Simulation summary

When V₂TaTiC₄ (P2/c, monoclinic) is calculated with DFT-PBE, the lattice parameter a is 5.240 Å, the b-axis length is 6.074 Å, the unit-cell edge length c is 5.253 Å, the theoretical density is 7.981 g/cc, the mean nearest-neighbour (NN) spacing is 2.110 Å and the β angle of the conventional unit cell is 109.5 degrees.
We ran DFT-PBEsol on Ga₃Al₅N₃As₅ (Cm, monoclinic) and found that its minimum first-shell distance around Ga is 1.939 Å and its distance from Ga to its farthest first-shell neighbor is 2.606 Å.
When fluorite-type CoSi₂ (under 5 GPa) is calculated with PET-OMat-S (machine-learned potential), the wavenumber of the lowest-lying optical phonon at the Brillouin zone centre (negative if imaginary) is 331.3 cm^-1.
When KNbO₃ (Pm-3m, cubic) is calculated with revPBE, the computed direct band gap is 2.087 eV.
When InOF (Fddd, orthorhombic) (under +2.25% shear between [100] and [010]) is calculated with HSE06@PBE, the computed VBM–CBM gap is 3.04 eV.
When GaSb (Pmmn) is calculated with DFT-PBE, the theoretical density is 6.572 g/cc, the mean nearest-neighbour (NN) spacing is 2.886 Å, the lattice parameter a is 4.064 Å, the unit-cell edge length c is 4.173 Å and the mean Ga-site bond distance (CN = 6) is 2.920 Å. When GaSb (zincblende, F-43m) is measured, the density is 5.614 g/cm³.
When TaPt₃S₂Se₆ (Pm, monoclinic) (-1% isotropic strain within the (010) plane) is calculated with PBE+D3(BJ), the distance from Se to its farthest first-shell neighbor is 3.100 Å and the perpendicular strain ε⊥ along the (010) normal is 0.472 %.
We ran DFT (r2SCAN) on CsCl-type FeAl and found that its net magnetization is 1.01 Bohr magnetons per atom.
We ran PET-OMAD-S (machine-learned potential) on monoclinic HfO2 (P21/c) (-1% biaxial strain in the (010) plane) and found that its atomic volume is 11.2 Å3/atom. When unstrained HfO2 (P21/c) is measured, the volume is 11.53 Å³/atom (diffraction).
We ran mBJ on Ba2ZnSb2 (Ibam) (+1% biaxial strain in the (001) plane, other dimensions held) and found that its computed VBM–CBM gap is 0.85 eV.
When ordered Sn₀.₅Si₀.₅O₂ (P2, monoclinic) (-1.2% isotropic strain within the (100) plane) is calculated with DFT-PBEsol, the ΔE vs. the undeformed cell is 0.986 meV/atom and the ⟨σ∥⟩ (tension positive) is -0.629 GPa.
We ran PET-MAD-S 1.6+D3(BJ) (machine-learned potential) on Ga₄P₂AsSb (I-4, tetragonal) (-0.8% isotropic strain within the (110) plane) and found that its atomic volume is 22.2 Å3/atom.
When HfZr2MoSi4 (Pmmm) (at 10 GPa) is calculated with DFT-PBEsol, the density of states within about 0.2 eV of the Fermi energy is 0.541 states/eV per atom.
We ran PBEsol+D3(BJ) on a 2D form of AlSe (uniaxial Δa/a0 = +0.75%, with a the shortest lattice vector) and found that its electron affinity (EA) is 3.55 eV.
We ran DFT-PBEsol on Zn4SSe2Te (Pmm2) (-2% uniaxial strain along [100]) and found that its ΔE vs. the undeformed cell is 2.466 meV/atom and its stress along the uniaxial loading direction (positive for tension) is -1.633 GPa.
When SnO₂ (P4₂/nmc, tetragonal) (cell parameters taken from ZrO₂) is calculated with hybrid DFT (HSE06), the computed VBM–CBM gap is 2.43 eV. As measured, unstrained SnO2 (tetragonal, P42/mnm) has a band gap of 3.6 eV.